| Formula | Symmetry | Case | Functional | Remark | Highest zone-center phonon frequency [cm⁻¹] | measured |
|---|---|---|---|---|---|---|
| CuPtInPb | F-43m | - | PET-OMat-S (machine-learned potential) | without LO-TO splitting | 110 | - |
| MoCu | P4/mmm | - | PET-OMAD-S (machine-learned potential) | without LO-TO splitting | 248 | - |
| 3R-MoSSe | R3m | -1% biaxial strain in the (0001) plane | optB88-vdW | without LO-TO splitting | 424 | MoSSe (Janus 2H-type monolayer, P3m1): highest zone-centre phonon 444 cm⁻¹ (monolayer, 10 K, Raman) |
| In3SbP2 | I-4m2 | -0.5% biaxial strain in the (110) plane | GGA-PBE | without LO-TO splitting | 286 | In3SbP2 (alloy, F-43m): highest zone-centre phonon 295 cm⁻¹ (film, room-temperature Raman scattering) |
| PtAuIn4 | R-3m | - | GGA-PBE | without LO-TO splitting | 134 | - |
| beta-Ti3Au | Pm-3n | - | GGA-PBEsol | without LO-TO splitting | 318 | - |
| rock-salt TiN | Fm-3m | - | r²SCAN | without LO-TO splitting | 520 | - |
| strontium disilicide | P4_132 | +2.25% biaxial strain in the (001) plane | r²SCAN | without LO-TO splitting | 402 | - |
| B2 nickel monoaluminide | - | - | r²SCAN | without LO-TO splitting | 309 | - |
| dicobalt phosphide | Fm-3m | +2.25% biaxial strain in the (001) plane | LDA | without LO-TO splitting | 416 | - |
| cesium fluorosilicate | Fm-3m | on the lattice of Rb2SiF6 | r²SCAN | without LO-TO splitting | 734 | unstrained Cs2SiF6 (Fm-3m): highest zone-centre phonon 723 cm⁻¹ (powder, infrared absorption in Nujol mull) |
| strontium lanthanum gallate | I4mm | - | MACE-MPA-0 (machine-learned potential) | without LO-TO splitting | 597 | SrLaGaO4 (alloy, I4/mmm): highest zone-centre phonon 663.2 cm⁻¹ (300 K, infrared reflectance fit) |
| Li2AgSbBr6 | Fm-3m | - | GGA-PBEsol | without LO-TO splitting | 192 | - |
| Cu2SeP | R-3m | - | MACE-MPA-0 (machine-learned potential) | without LO-TO splitting | 177 | - |
| HfTaNbN3 | Imm2 | - | SevenNet-0 (machine-learned potential) | without LO-TO splitting | 463 | - |
| Ti3Nb2Al3 | P6_3/mcm | - | PET-MAD-S 1.6 (machine-learned potential) | without LO-TO splitting | 387 | - |
| SrSnO3 | R-3 | on the lattice of CdSnO3 | GGA-PBEsol | without LO-TO splitting | 674 | - |
| MoReS4 | - | atomically thin sheet, +1.6% biaxial strain in its plane | GGA-PBE | without LO-TO splitting | 411 | - |
| Ge3Si | C2/m | +1% uniaxial strain along [001] | Tersoff (force field) | without LO-TO splitting | 492 | - |
| PbHgS2 | R3m | - | rev-vdW-DF2 | without LO-TO splitting | 297 | - |
| TaWCrC | P-3m1 | - | PET-OMat-S (machine-learned potential) | without LO-TO splitting | 656 | - |
| W2Mo2Se7Te | P3m1 | - | GFN1-xTB (tight binding) | doubtful: it relaxed to a cell whose proportions differ from the given one's by over 8%; without LO-TO splitting | 305 | - |
| ScZn2Te3H | P-6m2 | - | PET-MAD-S 1.6 (machine-learned potential) | without LO-TO splitting | 805 | - |
| YSc2N3 | I4/mmm | - | GGA-PBEsol | without LO-TO splitting | 585 | - |
| CeRu4P12 | Im-3 | at 2 GPa | r²SCAN | without LO-TO splitting | 430 | - |
| ZB indium phosphide | - | -3% uniaxial strain along [110] | PET-OMat-S (machine-learned potential) | without LO-TO splitting | 292 | unstrained InP (zinc blende, F-43m): highest zone-centre phonon 305 cm⁻¹ (single crystal, 300 K, Raman scattering) |
| silver metaborate | I-42d | - | MACE-MPA-0 (machine-learned potential) | without LO-TO splitting | 938 | - |
| Cu2AuIn2 | P3m1 | - | PET-OMat-S (machine-learned potential) | without LO-TO splitting | 193 | - |
| Hg2SeTe | P-4m2 | -3% uniaxial strain along [001] | Stillinger-Weber (force field) | without LO-TO splitting | 205 | - |
| α2-Ti3Ga | - | -0.75% uniaxial strain along [11-20] | GGA-PBEsol | without LO-TO splitting | 289 | - |
| IrNiSi | F-43m | - | PET-OMat-S (machine-learned potential) | without LO-TO splitting | 253 | - |
| MnFeNi6 | P4/mmm | - | SevenNet-0 (machine-learned potential) | without LO-TO splitting | 288 | - |